Heusler FeCo₂Ge
functional: MACE-MPA-0 (machine-learned potential)
ΔEf: -0.2 eV/atom
measured: formation enthalpy -46.39 kJ/mol (powder, 298 K, high-temperature direct synthesis calorimetry)

tetragonal BaSr₂Zr₃O₉ [P4/mmm]
functional: mBEEF
remark: doubtful: it includes the strain energy of another functional's geometry
ΔEf: -3.6 eV/atom

Zr2TiNi [P4mm]
functional: RPA@r2SCAN
remark: doubtful: it includes the strain energy of another functional's geometry
ΔEf: -0.1 eV/atom

monoclinic CaZrHf₂O₇ [C2]
functional: PBEsol
ΔEf: -3.4 eV/atom

Hf2ZrPt [P4/mmm]
functional: HSE06
remark: doubtful: it includes the strain energy of another functional's geometry
ΔEf: -0.6 eV/atom

tetragonal BaMgAsF [P4/nmm]
functional: vdW-DF2
ΔEf: -2.3 eV/atom

tetragonal LaCoIn₅ [P4/mmm]
functional: SCAN+rVV10
ΔEf: -0.4 eV/atom

Ti2Rh2AsP [P-4m2]
functional: RPA@r2SCAN
ΔEf: -0.9 eV/atom

triclinic Hg₆S₂Te₃Se [P1]
functional: optB86b-vdW
remark: doubtful: it includes the strain energy of another functional's geometry
ΔEf: -0.1 eV/atom

CuZnSn2O6 [R3]
functional: r2SCAN
ΔEf: -1.5 eV/atom

Li3YAs2 [P-3m1]
functional: PET-OMat-S (machine-learned potential)
ΔEf: -1.0 eV/atom

monoclinic Fr₂CsI₃Cl₆ [C2/m]
functional: r2SCAN
ΔEf: -1.4 eV/atom

rhombohedral ZrTi₃Se₈ [R3̄m]
functional: LDA
ΔEf: -1.2 eV/atom

Bi2In2S [R-3m]
functional: SevenNet-l3i5 (machine-learned potential)
remark: doubtful: it relaxed to a cell whose proportions differ from the given one's by over 8%
ΔEf: 0.1 eV/atom

tetragonal AgAl₃P₂Se₂ [P4̄m2]
functional: vdW-DF3-opt1
ΔEf: -0.6 eV/atom

trigonal InGa₅As₆ [P31m]
functional: r2SCAN
ΔEf: -0.4 eV/atom

rhombohedral MgBeZn₂Se₄ [R3m]
functional: PET-OMAD-S (machine-learned potential)
ΔEf: -0.8 eV/atom

monoclinic ZnCdTe₂ [Cm]
functional: PBEsol+D3(BJ)
ΔEf: -0.3 eV/atom

orthorhombic Zr₅Al [Cmmm]
functional: HSE06
ΔEf: -0.2 eV/atom

rhombohedral SrAg [R3̄m]
functional: HSE06
ΔEf: -0.2 eV/atom

tetragonal SrCa₂NSb [P4/mmm]
functional: HSE06
ΔEf: -1.1 eV/atom

rhombohedral CdHg₂Zn₂Se₅ [R3m]
functional: PBEsol
ΔEf: -0.4 eV/atom

monoclinic Pt₂Br₅ClI₂ [Cm]
functional: HSE06+D3(BJ)
ΔEf: -0.5 eV/atom

monoclinic NaSbS [P2₁/m]
functional: MACE-MPA-0 (machine-learned potential)
ΔEf: -0.6 eV/atom

cubic Ba₂Sb [Fm3̄m]
functional: PBEsol
ΔEf: -0.9 eV/atom

MgSc2Ir [P4/mmm]
functional: SCAN+rVV10
ΔEf: -0.7 eV/atom

rhombohedral Pt₄SiP [R3̄m]
functional: HSE06
ΔEf: -0.6 eV/atom

tetragonal TaRu₅Al₄ [P4/mmm]
functional: revTPSS
ΔEf: -0.6 eV/atom

WZrSiGe [Pmm2]
functional: PET-OMAD-S (machine-learned potential)
ΔEf: -0.2 eV/atom

Cu3BiS4 [I-42m]
functional: LDA
remark: doubtful: it includes the strain energy of another functional's geometry
ΔEf: -0.3 eV/atom

cubic Ba₂MgMoO₆ [Fm3̄m]
functional: r2SCAN+D3(BJ)
ΔEf: -2.9 eV/atom

Ba2SrWO6 [I4/m]
functional: PBEsol
ΔEf: -2.9 eV/atom